Benchmark for Cs2SeO4 (Pnma)

### Volume
| source | value | notes |
|---|---|---|
| r2SCAN | 21.85 Å³/atom | calculated |
| HSE06 | 22.57 Å³/atom | calculated |
| lab | 21.58 Å³/atom | diffraction |

### Formation energy
| source | value | notes |
|---|---|---|
| r2SCAN | -1.561 eV/atom | calculated |
| HSE06 | -1.443 eV/atom | calculated |
| lab | -1136 kJ/mol, or -1.682 eV/atom | formation enthalpy, orthorhombic |
| lab | -1140.4 kJ/mol, or -1.6885 eV/atom | formation enthalpy, 298 K, solution calorimetry |

### Density
| source | value | notes |
|---|---|---|
| HSE06 | 4.3 g/cm³ | calculated |
| r2SCAN | 4.44 g/cm³ | calculated |
| lab | 4.4528 g/cm³ | 293 K |
| lab | 4.45 g/cm³ | - |